Re2S3Se [P3m1, trigonal]
functional: PBE+D3(BJ)
density: 8.753 g/cm³
mean NN distance: 2.413 Å
lattice parameter a: 3.139 Å
unit-cell edge length c: 12.17 Å
average of the 6 shortest interatomic distances from the Re site: 2.433 Å

Ga2YB3N6 [P3m1, trigonal]
functional: PBE+D3(BJ)
density: 4.407 g/cm³
mean NN distance: 1.775 Å
lattice parameter a: 2.831 Å
unit-cell edge length c: 18.72 Å
average of the 3 shortest interatomic distances from the Y site: 2.095 Å

intermetallic SrMnIn2 [P4/nmm, tetragonal]
functional: DFT (PBEsol)
density: 5.644 g/cm³
mean NN distance: 2.945 Å
lattice parameter a: 4.332 Å
unit-cell edge length c: 11.67 Å
average first-shell bond length around the In site: 3.148 Å

rock-salt AgCl [Fm-3m, cubic], -1.5% biaxial strain in the (110) plane
functional: DFT (PBE)
density: 5.445 g/cm³
mean NN distance: 2.761 Å
distance from silver to the closest atom in its first coordination shell: 2.761 Å
d_max from Ag to its first coordination shell: 2.815 Å
out-of-plane strain ε⊥ for the (110) orientation: 2.306 %
measured: unstrained AgCl (face centered cubic, Fm-3m): density = 5.56 g/cm³

cubic double perovskite MgSr2TeO6 [Fm-3m, cubic]
functional: DFT (r2SCAN)
density: 5.653 g/cm³
mean NN distance: 2.104 Å
lattice parameter a: 7.922 Å
average of the 12 shortest interatomic distances from the Sr site: 2.802 Å

Cd2ZnTe3 (cadmium zinc telluride) [P3m1, trigonal]
functional: DFT (PBE)
density: 5.484 g/cm³
mean NN distance: 2.770 Å
lattice parameter a: 4.572 Å
unit-cell edge length c: 11.26 Å
average of the 4 shortest interatomic distances from the Te site: 2.806 Å

BaO2 (barium oxide) [Cmmm, orthorhombic]
functional: DFT (PBEsol)
density: 5.701 g/cm³
mean NN distance: 1.909 Å
lattice parameter a: 3.883 Å
b: 7.182 Å
unit-cell edge length c: 3.537 Å
closest interatomic contact involving barium: 2.731 Å
measured: BaO2 (tetragonal, I4/mmm): density = 5.43 g/cm³

pyrochlore Y2Mn2O7, spins alternating (001) planes
functional: DFT (PBEsol)
density: 5.557 g/cm³
mean NN distance: 1.965 Å

intermetallic ZrCuPb2 [P4/nmm, tetragonal]
functional: DFT (PBEsol)
density: 11.17 g/cm³
mean NN distance: 2.865 Å
lattice parameter a: 4.313 Å
unit-cell edge length c: 9.096 Å
average first-shell bond length around the Pb site: 3.001 Å

rutile ZnF2
functional: DFT (PBEsol)
density: 4.928 g/cm³
mean NN distance: 2.028 Å
lattice parameter a: 4.719 Å
unit-cell edge length c: 3.129 Å
average of the 6 shortest interatomic distances from the Zn site: 2.036 Å
measured: density = 4.95 g/cm³ (rutile, 296 K, X-ray density), a = 4.703, c = 3.134 Å (296 K)

Hf2NbTiO8 (hafnium niobium titanium oxide) [P-4m2, tetragonal]
functional: DFT (PBE)
density: 7.986 g/cm³
mean NN distance: 2.016 Å
lattice parameter a: 3.542 Å
unit-cell edge length c: 10.37 Å
average of the 4 shortest interatomic distances from the Nb site: 2.003 Å

BiSc3SeTe5 [Cm, monoclinic]
functional: PBE+D3(BJ)
density: 6.206 g/cm³
mean NN distance: 2.813 Å
lattice parameter a: 14.46 Å
b: 3.919 Å
unit-cell edge length c: 10.06 Å
∠(a, c) of the conventional cell: 95.73 degrees